First-principles data

stannite-type copper zinc tin sulphide, -1.6% strain applied along the [001] axis by r²SCAN -> energy relative to the unstrained structure 0.896 meV/atom, σ_uniaxial (tensile > 0) -0.864 GPa
Pd2SrAs2 [P4/nmm, no. 129] by PBE (remark: doubtful: it includes the strain energy of another functional's geometry) -> heat of formation -0.74 eV/atom
CrMnP2 [P-3m1] by PET-OMat-S (machine-learned potential) -> minimum optical phonon frequency ω_min at the Γ point (imaginary modes negative) 211.8 1/cm
V2Nb3N5 [I4/mmm, no. 139], (001) biaxial strain, ε = -1.5% by PBEsol -> lattice constant a 2.982 Å, c lattice constant 21.58 Å, density 7.799 g/cm^3, average nearest-neighbor distance 2.092 Å, shortest Nb nearest-neighbour distance 2.108 Å, distance from Nb to its farthest first-shell neighbor 2.275 Å
Pb5C4Ge [R3m, no. 160] by rVV10 (remark: doubtful: it includes the strain energy of another functional's geometry) -> heat of formation 1.26 eV/atom
Hg2SSe [R3m, no. 160], at the lattice parameters of Cd2SSe by PBEsol -> average nearest-neighbor distance 2.553 Å, ⟨dNN⟩ (Hg site, 4-fold coordination) 2.584 Å
WNbO4 [Pmn2_1, no. 31], [100], [001] shear strain component = +1.5% by PBEsol -> density of states N(E) averaged over approximately EF ± 0.4 eV 0.416 states/eV per atom, energy relative to the unstrained structure 0.926 meV/atom, shear component of the stress tensor 1.742 GPa
TiVSi2 [Cmmm, no. 65] by LAK (remark: doubtful: it includes the strain energy of another functional's geometry) -> heat of formation -0.34 eV/atom
SrI2 [Fm-3m], -1.5% biaxial strain in the (001) plane by GLLB-SC (remark: doubtful) -> electron effective mass m* 0.51 m₀
ZrN [P63/mmc] by PET-OMat-S (machine-learned potential) -> heat of formation -1.47 eV/atom; vs measured: ZrN (Fm-3m): formation enthalpy = -87 kcal/mol, or -1.89 eV/atom (298 K)
InFeCo2 [P4/mmm, no. 123] by PBEsol -> average Fermi velocity 4.756 10⁵ m/s, maximum atom-resolved spin moment 2.755 μ_B
ferrosoferric oxide (Fe3O4) [I4_1md, no. 109] by PBEsol -> density of states N(E) averaged over approximately EF ± 0.4 eV 0.512 states/eV per atom
SrTiO3 [P4mm] by MACE-MPA-0 (machine-learned potential) -> heat of formation -3.30 eV/atom; vs measured: SrTiO3 (Pm-3m): formation enthalpy = -3.4666 eV/atom (298 K)
cubic zinc(II) sulfide, (110) biaxial strain, ε = -0.75% by Stillinger-Weber (force field) -> energy relative to the unstrained structure 0.705 meV/atom, average in-plane stress (tensile positive) -0.781 GPa
elemental tin (Sn) [P6_3/mmc, no. 194] by PET-OMat-S (machine-learned potential) -> mean atomic volume 36.8 Å³/atom; vs measured: Sn (I41/amd): volume = 27.05 Å³/atom (diffraction)
LiBaTeF [P4/nmm, no. 129], (110) biaxial strain, ε = -2.4% by PBEsol -> lattice constant a 4.460 Å, c lattice constant 9.385 Å, density 5.179 g/cm^3, average nearest-neighbor distance 2.690 Å, shortest Ba nearest-neighbour distance 2.633 Å, distance from Ba to its farthest first-shell neighbor 2.633 Å